First-principles data

## Fe7PtPd6 in P4/mmm, +0.75% biaxial strain in the (001) plane
SevenNet-l3i5 (machine-learned potential) results
strain energy: 0.638 meV/atom
direction-averaged in-plane stress σip (positive for tension): 0.972 GPa

## Sc2Te3 in #166
LDA results
GH: 23.91 GPa
aggregate Young's modulus Y (VRH): 59.27 GPa
second-order elastic constant C11: 78.85 GPa
second-order elastic constant C12: 20.55 GPa
second-order elastic constant C13: 19.90 GPa
second-order elastic constant C33: 64.09 GPa

## ordered AgInSe0.5Te1.5 in #6, Pm-ordered, unlike-pair fraction 58%
PBEsol results
volume per atom: 31.6 Å³ per atom

## arsenopyrite (FeAsS), shear strain of +6.75% between the [100] and [010] directions
WC results
calculated direct band gap: 0.837 eV
experimental value: unstrained FeAsS (P21/c): band gap 0.78 eV

## BN, sheet
PBEsol results
average in-plane Young's modulus Y2D: 276.8 N/m

## CaCdMg2Se4 in #8, (001) in-plane biaxial strain of +3%, no out-of-plane cell relaxation
PBE+D3(BJ) results
calculated band-gap energy: 1.76 eV

## ordered Sr0.5Ca0.5ZrO3 in #123
PW91 results
remark: doubtful
hole conductivity effective mass (directional harmonic mean): 1.297 m_0

## ordered Hg0.5Zn0.5O in #160
LDA results
crystal density: 9.011 g cm⁻³
mean nearest-neighbour (NN) spacing: 1.986 angstrom
lattice parameter a: 3.278 angstrom
c-axis length: 17.70 angstrom
average O-site bond length (4 nearest neighbors): 2.098 angstrom

## full-Heusler SnCo2V
r2SCAN results
net spin moment: 0.75 μB/atom
experimental value: saturation moment per atom 0.302 μB (L2_1 Heusler)

## MoCrSnSe6 in #156
rev-vdW-DF2 results
volume per atom: 22.0 Å³ per atom

## trigonal Se
PBEsol results
remark: doubtful: it relaxed to a cell whose proportions differ from the given one's by over 8%
calculated direct band gap: 0.398 eV
experimental value: smallest direct gap 1.95 eV (at an unstated temperature)

## Co2PtAl2 in I4/mmm
SevenNet-l3i5 (machine-learned potential) results
remark: without LO-TO splitting
highest optical phonon frequency at Γ: 341 cm⁻¹